Calculated properties

| Crystal | Symmetry | measured | Theory | Result |
|---|---|---|---|---|
| Sr2Ir4GaSi3 | P-4m2 | - | DFT-r2SCAN | DOS at the Fermi level (SOC included) 0.39 per eV per atom |
| BaMgFeF7 | P21/c | - | r2SCAN+U | computed lowest direct bandgap 3.95 eV |
| Ba2LuCmO6 | Fm-3m | - | DFT-r2SCAN | real part of the relative permittivity at 633 nm 2.0; imaginary part of the dielectric function at 633 nm 1.5 |
| scandium tellurate (Sc2TeO6) | P42/mnm | - | DFT-r2SCAN | hydrostatic pressure coefficient of the energy gap 22.0 meV/GPa; computed bandgap volume deformation potential α_V -4.12 eV; computed derivative of the smallest direct gap with respect to ln V -4.12 eV; hydrostatic bulk modulus 188 GPa |
| BaIrPdIn2 | P4/nmm | - | DFT-r2SCAN | occupation n_5s per In atom 1.3; occupied In 5s band center relative to the Fermi level -5.71 eV; occupation n_5p per In atom 2.1; occupied In 5p band center relative to the Fermi level -2.79 eV |
| AuGaS2 | R-3m | - | DFT-r2SCAN | B/G 3.30; speed of longitudinal sound waves 4.11 km s⁻¹; S-wave velocity V_S 1.91 km s⁻¹; average acoustic velocity 2.15 km s⁻¹; Θ_D 235 K; minimum lattice contribution to the thermal conductivity 0.60 W/m·K |
| copper monoiodide (CuI) | P3m1 | CuI (F-43m): refractive index = 2.313 (at 671 nm), electronic permittivity = 4.84 | r2SCAN+rVV10 shifted to the HSE06 gap | n_∞ 2.32; high-frequency dielectric constant 5.40; n(589 nm) 2.43; birefringence in the long-wavelength limit 0.072; birefringence Δn at 589 nm 0.084; Abbe coefficient 16 |
| Y2Ni2Ga | C2/c | - | DFT-r2SCAN | 11 component of the elastic stiffness tensor in Voigt notation 145 GPa; 12 component of the elastic stiffness tensor in Voigt notation 72.2 GPa; 13 component of the elastic stiffness tensor in Voigt notation 72.9 GPa; 22 component of the elastic stiffness tensor in Voigt notation 137 GPa; 23 component of the elastic stiffness tensor in Voigt notation 76.0 GPa; 33 component of the elastic stiffness tensor in Voigt notation 146 GPa |